Task: estimate the WC result for a neutral He interstitial in CsMg2Zn2As3 (Pmmm) (32-atom cell, from the pure elements) (remark: doubtful: it includes the strain energy of another functional's geometry).
Answer: E_form 0.61 eV

Q: What does DFT (PBEsol) give for substitutional Zn on the Ga site (ZnGa) (site 2 of 3) in ScGa3Al3N7 (R3m) (16.7% Zn) (remark: doubtful)?
A: The total spin magnetic moment of the cell is 0.251 Bohr magnetons and the largest single-site spin moment (m_max) is 0.071 Bohr magnetons.

Task: estimate the PBEsol+DMFT result for the (1 0 0) face of Hf2CrSi2 (P4/mbm) (16.0 Å film).
Answer: long-time d-shell moment in the paramagnet (maximum over sites) 2.843 Bohr magnetons and largest instantaneous d-electron local moment 3.276 Bohr magnetons

Q: What does optB88-vdW give for CaAg2 (Imma)?
A: The density of states N(E) averaged over approximately EF ± 0.4 eV is 0.412 states/eV per atom.

Task: estimate the rVV10 result for a neutral S-on-Se antisite (site 3 of 3) in Hf3ZrS5Se3 (P3m1) (36-atom cell, from the pure elements).
Answer: E_form -0.63 eV

Q: What does hybrid DFT (HSE06) give for RbInPo (Cmcm) (remark: doubtful: it includes the strain energy of another functional's geometry)?
A: The formation energy is -0.66 eV/atom.

Task: estimate the BLYP result for hexagonal-diamond germanium (P6_3/mmc).
Answer: volume per atom 25.8 Å³ per atom
In the lab, Ge (Fd-3m) shows a volume of 22.64 Å³/atom (298 K, diffraction).

Q: What does r2SCAN+rVV10 give for 2H-strontium nickelate?
A: The formation energy is -2.00 eV/atom.

Q: What does HSEsol give for substitutional Y on the La site (YLa) in SrLaIr (P3m1) (1 in 9)?
A: The density of states N(E) averaged over approximately EF ± 0.4 eV is 0.395 states/eV per atom.

Q: What does DFT (r2SCAN) give for substitutional Pt on the Ni site (PtNi) in Ir2NiCu2Al3 (Cmm2) (1 in 4)?
A: The lattice parameter a is 5.256 angstrom, the length of lattice vector b is 7.547 angstrom, the lattice parameter c is 5.283 angstrom, the average distance from the dopant site to its 12 nearest neighbors is 2.685 angstrom and the relative variation of the volume per atom is 1.237 %.

Task: estimate the MACE-MPA-0 (machine-learned potential) result for SrMnPdAs2 (I-4m2) (remark: doubtful: it relaxed to a cell whose proportions differ from the given one's by over 8%).
Answer: formation energy -0.67 eV/atom

Task: estimate the DFT (r2SCAN) result for substitutional Si on the Bi site (SiBi) in Ba2In2Bi2P (C2/m) (1 in 8).
Answer: density of states N(E) averaged over approximately EF ± 0.4 eV 0.276 states/eV per atom

Q: What does r2SCAN+SOC give for a neutral Zn vacancy (VZn) (site 1 of 5) in Mg3Zn5S5Se3 (P3m1) (64-atom cell, from the pure elements) (remark: doubtful: it includes the strain energy of another functional's geometry)?
A: The E_form is 3.61 eV.

Task: estimate the hybrid DFT (HSE06) result for Sc3InS6 (R3).
Answer: lattice parameter a 6.492 angstrom and lattice parameter c 17.56 angstrom

Q: What does DFT (r2SCAN) give for Pb4S2SeTe (R-3m)?
A: The lattice parameter a is 4.359 angstrom and the lattice parameter c is 42.65 angstrom.

Q: What does mBEEF give for substitutional As on the S site (AsS) (next to 3 Re) in TaRe3S4Te4 (R3m) (1 in 16)?
A: The density of states N(E) averaged over approximately EF ± 0.4 eV is 0.373 states/eV per atom.

Q: What does MS-PBEl give for substitutional Mg on the Si site (MgSi) in chalcopyrite zinc silicon phosphide (1 in 10) (remark: doubtful: it includes the strain energy of another functional's geometry)?
A: The energy of substitution is 1.87 eV.

Task: estimate the DFT (r2SCAN) result for Ti3V2N4 (C2/m).
Answer: density of states N(E) averaged over approximately EF ± 0.2 eV 0.275 states/eV per atom

Task: estimate the DFT (r2SCAN) result for the (0 1 0) face of MgMnF4 (C2/c) (10.8 Å film).
Answer: total magnetic moment per atom 0.83 μ_B/atom

Q: What does DFT (PBEsol) give for Ca2Pd3Al4Ge (P-4m2)?
A: The density of states N(E) averaged over approximately EF ± 0.4 eV is 0.445 states/eV per atom.

Task: estimate the DFT (r2SCAN) result for Ba3LaMg10Si6 (I4mm).
Answer: density of states N(E) averaged over approximately EF ± 0.4 eV 0.290 states/eV per atom and mixing enthalpy with respect to P4mm La2Mg5Si3 and P4mm Ba2Mg5Si3 18.26 meV atom⁻¹

Q: What does HISS give for the (001) surface of VPd (P4/nmm) (11.9 Å film) (remark: doubtful)?
A: The density of states N(E) averaged over approximately EF ± 0.2 eV is 0.857 states/eV per atom.

Task: estimate the DFT (PBEsol) result for the (110) surface of Ru3Pt5 (P4/mmm) (9.6 Å film).
Answer: work function 5.47 eV

Task: estimate the r2SCAN+SOC result for BaHfS3 (barium hafnium sulfide) (R-3c).
Answer: calculated largest gap near EF 1.415 eV and calculated energy gap between occupied and unoccupied states 1.415 eV